Simulation summary

| compound | symmetry | theory | remark | result | experiment |
|---|---|---|---|---|---|
| beta-MnO2 | P42/mnm | r2SCAN | - | largest atomic moment 2.39 μB; magnetisation 0.00 T; lead of parallel spins over the best other order -58.7 meV per magnetic atom | ordered moment 2.34 μB (for Mn) |
| La11Hg3N5 | Amm2 | PET-MAD, harmonic (on a structure that the potential relaxed and DFT didn't) | - | lowest optical phonon at Γ (negative if imaginary) by a learned potential 29 cm⁻¹; highest phonon at Γ without the LO shift by a learned potential 399 cm⁻¹; lowest phonon among the waves that double the cell (negative if imaginary) by a learned potential -27 cm⁻¹; most imaginary phonon (negative, or 0 if there is none) by a learned potential -27 cm⁻¹; top of the phonon spectrum by a learned potential 428 cm⁻¹ | - |
| thallium magnesium fluoride | R3̄ | r2SCANh | - | energy of formation -3.07 eV per atom | - |
| BaRhSi | Pnma | optB86b-vdW | - | density 5.80 g/cm³; states at Fermi level 0.766 per eV per atom | - |
| MgAg₄Al₃ | Im3̄m | r2SCAN | - | net moment 0.00 μB per atom | - |
| Na₂GeIrO₆ | P2₁/c | r2SCAN | - | largest atomic moment 1.01 μB; magnetisation 0.00 T; lead of parallel spins over the best other order -92.9 meV per magnetic atom | - |
| HgPtSe₂ | C2/m | r2SCAN+rVV10 | - | calculated least direct gap 1.18 eV | - |
| Er7Au2Te2 | Imm2 | PBE | 4f moments left out | net moment 0.00 μB per atom | - |
| thallium sesquioxide | Fddd | HSE06 | - | calculated least direct gap 0.61 eV | Tl2O3 (Ia-3): band gap 1.4 eV |
| alpha-lead difluoride | - | r2SCAN | - | energy above competing phases 27 meV/atom; cohesive energy 4.06 eV/atom | cohesive energy 244.2 kcal/mol (PbCl2 type) |
| BeWN2 | Pbca | r2SCANh | - | calculated band gap 1.97 eV | - |
| MnGa₂ | I4/mmm | r2SCAN | - | net moment 1.08 μB per atom | - |
| Cs2KBiBr6 | I4/m | r2SCAN+rVV10 | - | density 4.15 g/cm³; energy above competing phases 21 meV/atom; cohesive energy 2.98 eV/atom | - |
| CoNi3Ge3Sb | Pm | r2SCAN | - | bulk modulus 122 GPa | - |
| BaPO₃ | P2₁/c | PBE | - | energy of formation -2.66 eV per atom | - |
| Sr₃SbI₃ | Pm3̄m | r2SCAN+rVV10 | - | energy of formation -1.75 eV per atom | - |
| V₂Ga | I4/mcm | PBE | - | energy of formation -0.06 eV per atom | - |
| TiV5B2 | Pmmn | PBE | - | energy of formation -0.40 eV per atom | - |
| Na₂TcO₃ | C2/m | r2SCAN | - | largest atomic moment 1.71 μB; magnetisation 0.00 T; lead of parallel spins over the best other order -41 meV per magnetic atom | - |
| K₂CrSbF₆ | R3̄m | r2SCAN+U | - | density 3.34 g/cm³; energy above competing phases 304 meV/atom | - |
| DyNi₂Si₂ | I4/mmm | PBE | - | bulk modulus 138 GPa | - |
| K₃BP₂ | P4₂/mnm | HSE06 | - | calculated band gap 2.44 eV | - |
| CeOF₂ | Pnma | r2SCAN | - | energy above competing phases 36 meV/atom | - |
| CuTcF₆ | P1̄ | r2SCAN | - | density 4.57 g/cm³; energy above competing phases -54 meV/atom; cohesive energy 4.15 eV/atom | - |
| Ac₂MgVO₆ | Pmna | PBE+U | - | net moment 0.00 μB per atom | - |
| TiH | P-42m | r2SCAN | - | net moment 0.00 μB per atom | - |
| Mg₂Te | I4̄m2 | HSE06 | - | calculated band gap 1.08 eV | - |
| NaFe2OF5 | Imm2 | PBE+U | - | density 3.43 g/cm³ | - |
| W2FeCoSi2 | Ama2 | r2SCAN | - | net moment 0.00 μB per atom | - |
| Fe₂Co₂N | P4/mmm | PBE | - | volume 10.5 Å³ per atom | - |
| MgPt(CN)₂ | I4/mmm | r2SCAN | - | net moment 0.00 μB per atom | - |
| KTeO₃ | Ima2 | r2SCAN | - | net moment 0.00 μB per atom | - |